Simulation summary

According to Stillinger-Weber (force field), CdHg3Se4 (P-43m) (-1.5% biaxial strain in the (001) plane, other dimensions held) (remark: without LO-TO splitting) has a highest-frequency Γ mode without LO–TO splitting of 239 cm-1.
According to GFN1-xTB (tight binding), Ge7 Si3 (R3m, No. 160) (remark: without LO-TO splitting) has a highest-frequency Γ mode without LO–TO splitting of 380 cm-1.
At the DFT (PBE) level, cubic perovskite BaRuO<sub>3</sub> (+2% uniaxial strain along [111], other dimensions held) shows a spin polarization near E<sub>F</sub> of -2.57 %.
According to DFT (PBE), As1 Br1 Cd2 (P3m1, No. 156) (+1% biaxial strain in the (0001) plane) (remark: without LO-TO splitting) has a highest-frequency Γ mode without LO–TO splitting of 202 cm-1.
According to revPBE, Ge1 N4 Si2 (P2<sub>1</sub>/m, No. 11) (-1% biaxial strain in the (001) plane) has a calculated band gap E<sub>g</sub> of 3.63 eV.
According to PBE+U, RbKMnO2 (C2/c) has a magnetic moment per atom of 0.00 μ_B/atom.
According to RPBE, filled skutterudite CaFe<sub>4</sub>Sb<sub>12</sub> (on the lattice of SrFe4Sb12) has a calculated band gap E<sub>g</sub> of 0.00 eV. In experiments on unstrained CaFe4Sb12 (filled skutterudite, Im-3), the band gap is 0 eV (a metal, no gap).
At the DFT (PBE) level, ScTaCl8 (P2) shows an electron band mass of 2.74 m₀.
At the GFN1-xTB (tight binding) level, β-Si3N4 (P63/m) (+1.5% biaxial strain in the (0001) plane) shows a calculated band gap E<sub>g</sub> of 4.50 eV. In the lab, unstrained Si3N4 (amorphous) shows a band gap of 5.0 eV (298 K).
According to r2SCAN meta-GGA, wurtzite SiGe (P63mc) has a minimum optical phonon frequency ω<sub>min</sub> at the Γ point (imaginary modes negative) of 79.24 cm-1.
According to PET-OMat-S+D3(BJ) (machine-learned potential), Al2 S1 Se1 (P-6m2, No. 187) (+0.8% biaxial strain in the (0001) plane) has a strain energy E<sub>s</sub> of 1.123 meV atom⁻¹ and an average in-plane stress (tensile positive) of 0.964 GPa.
At the CHGNet 0.3.0 (machine-learned potential) level, Fe3 Te3 Tl1 (P6<sub>3</sub>/m, No. 176) (+2.4% uniaxial strain along [0001]) shows a strain energy E<sub>s</sub> of 1.048 meV atom⁻¹ and a uniaxial stress (+ tensile, − compressive) of 0.397 GPa.
According to DFT (PBEsol), rhombohedral LaGaO<sub>3</sub> (+1.5% biaxial strain in the (0001) plane, other dimensions held) has a strain energy E<sub>s</sub> of 6.616 meV atom⁻¹ and an average in-plane stress (tensile positive) of 6.224 GPa.
At the PET-OMat-S (machine-learned potential) level, O5 Sn1 W1 (Pmn2<sub>1</sub>, No. 31) (remark: doubtful) shows a mean atomic volume of 14.6 Å³ per atom.
According to MACE-MPA-0 (machine-learned potential), Hf2 O8 Ta1 Ti1 (P2, No. 3) has a mean atomic volume of 13.4 Å³ per atom.
At the MACE-MPA-0+D3(BJ) (machine-learned potential) level, Cl2 Nb1 S2 (C2/m, No. 12) (-0.8% uniaxial strain along [100]) shows a mean atomic volume of 21.6 Å³ per atom. When unstrained Cl2 Nb1 S2 (C2/m) is measured, the volume is 21.90 Å³/atom (diffraction).
According to DFT (PBE), Ga3AlN4 (P-43m) (+0.5% uniaxial strain along [111]) has a unit-cell parameter a of 4.517 Å, a ρ of 5.266 g cm⁻³, a mean nearest-neighbour (NN) spacing of 1.932 Å, a smallest first-neighbour distance of nitrogen of 1.909 Å, a distance from nitrogen to the furthest atom in its first coordination sphere of 1.975 Å and a mean lateral strain ε<sub>lat</sub> of -0.082 %.
According to r2SCAN meta-GGA, Ta2NbVO10 (Pmm2) has an electron band mass of 0.93 m₀.
According to PET-OMat-S (machine-learned potential), Ge1 La2 (P6<sub>3</sub>/mmc, No. 194) has a second-order elastic constant C<sub>44</sub> of 27.84 GPa.
According to HSE06 hybrid DFT, TaNb2VO10 (P-4) (-3.6% biaxial strain in the (001) plane) has a calculated band gap E<sub>g</sub> of 3.75 eV.
At the DFT (PBE) level, Ba3SrO2I4 (Cm) (-2.4% uniaxial strain along [010]) shows a strain energy E<sub>s</sub> of 2.755 meV atom⁻¹ and a uniaxial stress (+ tensile, − compressive) of -0.977 GPa.
According to DFT (PBEsol), Al4 Bi1 P2 Sb1 (Pmm2, No. 25) (-1.2% uniaxial strain along [010]) has a minimum optical phonon frequency ω<sub>min</sub> at the Γ point (imaginary modes negative) of 42.76 cm-1.
At the r2SCAN meta-GGA level, BaFCl (F-43m) (at 8 GPa) shows a calculated band gap E<sub>g</sub> of 7.08 eV.
According to DFT (PBE), Ca1 F4 Mg1 (P4/mmm, No. 123) has a calculated E<sub>g</sub>^dir of 6.484 eV.
At the DFT-LDA level, Hg5 S1 Se2 Te2 (Imm2, No. 44) shows a mean atomic volume of 29.6 Å³ per atom.
According to DFT (PBE), Ho3FeB7 (Cmcm) has a unit-cell parameter a of 3.400 Å, a unit-cell edge length b of 15.62 Å and a c lattice constant of 9.261 Å.
At the r²SCAN+rVV10 level, SiGe7 (Cm) (+2% biaxial strain in the (010) plane) shows a strain energy E<sub>s</sub> of 9.995 meV atom⁻¹ and an average in-plane stress (tensile positive) of 3.495 GPa.
At the DFT (PBEsol) level, a 2D slab of Mo1 Se4 Zr1 (+1% uniaxial strain in its plane, at right angles to a shortest lattice vector) shows a unit-cell edge length b of 6.067 Å.
According to GLLB-SC, high quartz (SiO<sub>2</sub>) (+4.5% uniaxial strain along [1-100], other dimensions held) (remark: doubtful) has a harmonic average of the effective mass of holes over crystal directions of 2.930 m₀.
At the PBEsol+D3 level, Sn2CO6 (C222) (remark: doubtful: it includes the strain energy of another functional's geometry) shows a formation enthalpy of -0.98 eV atom⁻¹.
At the PET-OMat-S+D3(BJ) (machine-learned potential) level, Ga1 In3 S1 Se3 (P3m1, No. 156) shows a second-order elastic constant C<sub>44</sub> of 10.81 GPa.
According to DFT (PBEsol), O6 Pb2 Sn1 Zr1 (Amm2, No. 38) (+1% biaxial strain in the (001) plane) has a unit-cell parameter a of 4.168 Å, a unit-cell edge length b of 8.292 Å, a c lattice constant of 8.237 Å, a ρ of 8.402 g cm⁻³, a mean nearest-neighbour (NN) spacing of 2.142 Å and a smallest first-neighbour distance of tin of 1.997 Å.